Within r2SCAN+SOC, hexagonal Ta2GeC (P63/mmc, no. 194) is found to have a theoretical band-gap energy of 0.00 eV.

rhombohedral MgLu2CoO6 (magnesium lutetium cobalt oxide) (R-3, no. 148) was studied in r2SCAN+rVV10, where its formation enthalpy equals -2.87 eV/atom.

HfZr2Nb6Mo3 (Cmmm) was studied in DFT-r2SCAN, where its longitudinal wave velocity of the polycrystalline aggregate equals 4.865 km s⁻¹, its transverse sound velocity v_t of the polycrystalline aggregate equals 2.184 km s⁻¹ and its θ_D from the mean sound velocity equals 277.4 K.

AgRhS2 (R-3m) was studied in TASK, where its CBM effective mass equals 0.31 m₀.

Within DFT-r2SCAN, triclinic Ag4Zn2Si2Se3S5 (P1, no. 1) (under uniaxial strain of +1.5% in the [100] direction) is found to have a min. optical phonon freq. at Γ (imag. as negative) of 31.89 cm⁻¹, a mean electronic dielectric constant ε_∞ of 6.181 and a static refractive index n(0) averaged over directions of 2.486.

Within DFT-HSE06, cubic Nb3Sb (niobium antimonide) (Pm-3n, no. 223) (-1.2% biaxial strain parallel to (110)) is found to have a mean density of states in a window of roughly ±0.2 eV centred on E_F of 0.292 states/eV per atom, a strain energy of 5.666 meV atom⁻¹ and an average of the two in-plane principal stresses (tension taken as positive) of -4.243 GPa.

Within HSE06+D3(BJ), tetragonal Te (P41, no. 76) is found to have an atomic volume of 30.8 A^3/atom. Experiment gives Te (P3121) a volume of 34.00 Å³/atom (diffraction).

Cs2AgBiCl6 double perovskite was studied in DFT-PBEsol, where its orientationally averaged effective hole mass (harmonic average) equals 0.393 m₀, its shear modulus (VRH average) equals 10.07 GPa, its isotropic Young's modulus in the Voigt–Reuss–Hill (VRH) scheme equals 27.20 GPa, its elastic constant C11 equals 48.79 GPa and its elastic constant C12 equals 20.88 GPa. In the lab, it shows a C11 of 42.8 GPa (single crystal, 293 K, Brillouin light scattering) and a C12 of 21.2 GPa (single crystal, 293 K, Brillouin light scattering).

Within DFT-r2SCAN, rhombohedral InAlN2 (indium aluminum nitride) (R-3m, no. 166) is found to have a min. optical phonon freq. at Γ (imag. as negative) of 190.9 cm⁻¹, a mean κ_lat (T = 300 K) of 13.35 W/(m K), a lattice thermal conductivity κ_⊥ (normal to c) at 300 K of 12.83 W/(m K), a c-axis lattice thermal conductivity at 300 K of 14.39 W/(m K) and an average lattice thermal conductivity of the isotopically pure crystal at 300 K of 13.36 W/(m K).

hexagonal Pd3Zn intermetallic (P-6m2, no. 187) was studied in optB88-vdW, where its mean density of states in a window of roughly ±0.2 eV centred on E_F equals 0.874 states/eV per atom and its average electron speed at the Fermi level equals 3.653 10⁵ m/s.

Within MACE-MPA-0 (machine-learned potential), MgAlIn2 (I-4m2) (+3% biaxial strain in the (001) plane, other dimensions held) is found to have a strain energy of 10.76 meV atom⁻¹ and an average of the two in-plane principal stresses (tension taken as positive) of 2.397 GPa.

tetragonal BaAuGe3 (barium gold germanide) (I4mm, no. 107) was studied in MS-B86bl, where its mean density of states in a window of roughly ±0.2 eV centred on E_F equals 0.235 states/eV per atom.

Within r2SCAN+rVV10, Ba2NiSi3 (Pmm2) is found to have a formation enthalpy of -0.49 eV/atom.

Within DFT-r2SCAN, tetragonal Al2SbAs (P4/mmm, no. 123) is found to have a mass density of 4.957 g/cc, an average nearest-neighbor distance of 2.757 Å, a mean As–neighbor distance (6 nearest neighbors) of 2.759 Å and a mean Sb–neighbor distance (6 nearest neighbors) of 2.759 Å.

Within DFT-r2SCAN, monoclinic TaNbMo2 intermetallic (Pm, no. 6) is found to have an atomic volume of 16.7 A^3/atom.

Within DFT-HSE06, ReNiPdSe6 (P312) (on the lattice of MnNiPdSe6) is found to have a mean density of states in a window of roughly ±0.2 eV centred on E_F of 0.608 states/eV per atom.

Within DFT-PBEsol, tetragonal BaPtGe3 (barium platinum germanide) (I4mm, no. 107) (remark: without LO-TO splitting) is found to have a highest Γ-point phonon frequency of 207 cm⁻¹.

monoclinic In3GaTeSeS2 (Pm, no. 6) was studied in DFT-r2SCAN, where its CBM effective mass equals 0.37 m₀.

KGaSe2 (C2/c) was studied in WC, where its orientationally averaged effective hole mass (harmonic average) equals 0.996 m₀.

cubic LiGaC (lithium gallium carbide) (F-43m, no. 216) was studied in PET-OMat-S (machine-learned potential), where its longitudinal wave velocity of the polycrystalline aggregate equals 7.555 km s⁻¹, its transverse sound velocity v_t of the polycrystalline aggregate equals 4.926 km s⁻¹ and its θ_D from the mean sound velocity equals 737.8 K.

Within DFT-HSE06, BaMg2AgZn (I4mm) (remark: without LO-TO splitting) is found to have a highest Γ-point phonon frequency of 205 cm⁻¹.

Within PBEsol+SOC, HfFe4Pd (F-43m) is found to have a mean density of states in a window of roughly ±0.2 eV centred on E_F of 0.959 states/eV per atom, a largest atomic spin magnetic moment of 2.130 μB and a maximum magnitude of the site-projected orbital moment of 0.061 μB.

Within MACE-MPA-0 (machine-learned potential), rhombohedral Cu2Ni3Sn2 intermetallic (R-3m, no. 166) is found to have a shear modulus (VRH average) of 25.28 GPa, an isotropic Young's modulus in the Voigt–Reuss–Hill (VRH) scheme of 70.54 GPa, an elastic constant C11 of 203.4 GPa, an elastic constant C12 of 130.4 GPa, an elastic constant C13 of 42.72 GPa and an elastic constant C33 of 188.9 GPa.

Within PET-MAD-S 1.6 (machine-learned potential), orthorhombic HfZrCN (Pmn21, no. 31) is found to have a bulk elastic modulus of 219 GPa.